## Na2SiO3 (Cmc21)
DFT-PBE results
volume: 13 Å³ per atom
observed: volume = 12.58 Å³/atom (diffraction)

## hexagonal LiIO₃
HSE06, corrected for spin-orbit coupling results
calculated least direct gap: 5.38 eV

## infinite-layer LaNiO₂
vdW-DF3-opt2 results
isotropic shear modulus: 70.6 GPa
isotropic Young's modulus: 184 GPa
isotropic Poisson's ratio: 0.305
elastic constant C11: 309 GPa
elastic constant C12: 129 GPa
elastic constant C13: 78.5 GPa

## hcp Sc
vdW-DF3-opt2 results
isotropic shear modulus: 33.8 GPa
isotropic Young's modulus: 84.8 GPa
isotropic Poisson's ratio: 0.253
elastic constant C11: 106 GPa
elastic constant C12: 38.9 GPa
elastic constant C13: 30.1 GPa
observed: shear modulus = 29.4 GPa (α, hcp, 300 K), Young's modulus = 74.4 GPa (hexagonal), Poisson's ratio = 0.279 (hcp, α, 298 K), C11 = 99.3 GPa (295 K, measured values compiled by Hearmon), C12 = 39.7 GPa (295 K, measured values compiled by Hearmon), C13 = 29.4 GPa (single crystal)

## Ca4PrO(BO3)3 (Cm)
B3LYP results
formation energy: -3.3 eV per atom

## Pd
vdW-DF2 results
volume: 17 Å³ per atom
observed: volume = 14.71 Å³/atom (diffraction)

## 2-MnP4 (P-1)
r2SCAN+rVV10 results
volume: 14 Å³ per atom
observed: volume = 14.61 Å³/atom (diffraction)

## SmAlO₃ (Pnma, #62)
PBE0 results
electronic permittivity: 3.91

## matlockite-type PbBrF
r2SCAN+rVV10, Reuss's bound, as under hydrostatic pressure results
bulk modulus: 46 GPa

## Eu₂ZnGe₂OS₆ (P-42₁m, #113)
RPBE results
formation energy: -1.2 eV per atom

## PtSe₂ (P-3m1, #164)
rVV10 results
formation energy: -0.4 eV per atom

## B4C (Cm)
BEEF-vdW results
formation energy: -0.1 eV per atom
observed: B4C (R-3m): formation enthalpy = -71.55 kJ/mol (298 K)

## CsSbS₂ (P2₁/c, #14)
DFT-r2SCAN results
volume: 34 Å³ per atom
observed: volume = 32.64 Å³/atom (diffraction)

## ilmenite NiTiO₃ (R-3, #148)
B3LYP results
spin moment of Ni: 1.68 μB
observed: ordered moment = 2.2 μB (trigonal, for Ni, 4.2 K)

## cubic UN
DFT-PBE results
volume: 14 Å³ per atom
observed: volume = 14.62 Å³/atom (diffraction)

## K2Zn(CN)4 (Fd-3m)
B3LYP results
volume: 23 Å³ per atom
observed: volume = 22.41 Å³/atom (diffraction)

## 1T-ZrSe₂ (P-3m1, #164)
DFT-r2SCAN results
highest phonon at Γ with LO-TO splitting: 260 cm⁻¹

## NdAlGe (I4₁md, #109)
revPBE+D3 results
longitudinal speed of sound: 5.15 km/s
transverse speed of sound: 3.12 km/s
Debye temperature: 368 K

## spinel MgCr₂O₄
HSE06+D3 results
calculated band gap: 4.8 eV
observed: MgCr2O4 (Fd-3m): band gap = 3.47 eV (nanostructure, UV-vis absorbance)

## calcite CaCO₃ (R-3c, #167)
HSE06+D3 results
formation energy: -2.4 eV per atom
observed: formation enthalpy = -1206.9 kJ/mol (calcite, 298 K)

## SrFe₂As₂ (I4/mmm, #139)
revPBE+D3 results
lattice constant a: 3.880 Å
lattice constant c: 11.800 Å
observed: a = 3.92, c = 12.36 Å (tetragonal, 298 K)

## BaCuSF (P4/nmm, #129)
DFT (LDA) results
lattice constant a: 3.982 Å
lattice constant c: 8.870 Å
observed: a = 4.123, c = 9.033 Å

## tetragonal CeC₂ (I4/mmm, #139)
optB88-vdW results
formation energy: -0.3 eV per atom
observed: formation enthalpy = -97.1 kJ/mol (tetragonal, 298 K)

## K₂Sn₂S₅ (C2/c, #15)
revPBE results
calculated least direct gap: 1.59 eV

## Sc₅Ga₃ (P6₃/mcm, #193)
PET-MAD (a learned potential that was trained on r2SCAN), at its own relaxed structure and not DFT's results
volume: 21 Å³ per atom

## delafossite LaCuO₂
B3LYP results
volume: 19 Å³ per atom
observed: volume = 18.10 Å³/atom (diffraction)

## Na₂Ti₂Sb₂O (I4/mmm, #139)
LAK results
formation energy: -1.2 eV per atom

## gamma-CuBr
DFT-PBEsol results
bulk modulus: 55 GPa
observed: bulk modulus = 36.6 GPa (powder, high-pressure neutron diffraction)

## C14 Laves phase NbFe₂
PBE0 results
formation energy: 0.0 eV per atom
observed: formation enthalpy = -11.1 kcal/mol (298 K)

## EuPd2Si2 (I4/mmm)
r2SCAN+D4 results
lattice constant a: 4.210 Å
lattice constant c: 9.927 Å
observed: a = 4.16 Å (50 K)

## YGa₂ (P6/mmm, #191)
rev-vdW-DF2 results
formation energy: -0.7 eV per atom
observed: formation enthalpy = -204 kJ/mol (give or take 0.024, by direct synthesis calorimetry)

## La4Cu6MnS10 (P-1)
rVV10 results
lattice constant a: 6.650 Å
lattice constant b: 7.375 Å
lattice constant c: 8.912 Å
cell angle α: 83.46 degrees
cell angle β: 74.46 degrees
cell angle γ: 89.75 degrees